Simulation summary

| crystal | space group | system | method | result | measured |
|---|---|---|---|---|---|
| As4S3 | P21/m | - | r²SCAN+rVV10 | volume 26.6 Å³/atom | As4S3 (Pnma): volume 26.28 Å³/atom (diffraction) |
| NiTiF8 | Cmm2 | spin-unpolarized | r²SCAN+rVV10 | density 3.74 g/cm³; cohesive energy 4.30 eV/atom | - |
| WMoNi2P4(021) surface | Pmmn | - | PET-MAD | adsorption energy of whole CO by a learned potential, which relaxed the structures -1.97 eV | - |
| titanium(IV) carbonate | Pa-3 | - | HSE06 | theoretical band gap 3.84 eV | - |
| NiGe2O6 | P42/mnm | - | r²SCAN+rVV10 | volume 9.0 Å³/atom | - |
| Mg2PtIn(10-12) surface | P63/mmc | - | r²SCAN | work function 3.85 eV | - |
| W6Al4Ge3Si4(001) surface | I4/mmm | slab: large | RPBE | adsorption energy of C by RPBE 1.40 eV; adsorption energy of O by RPBE -1.31 eV; adsorption energy of C less that of O by RPBE 2.72 eV | - |
| Cu2GaAlTe4(010) surface | Pmn21 | - | r²SCAN+rVV10 | ionization energy 4.68 eV | - |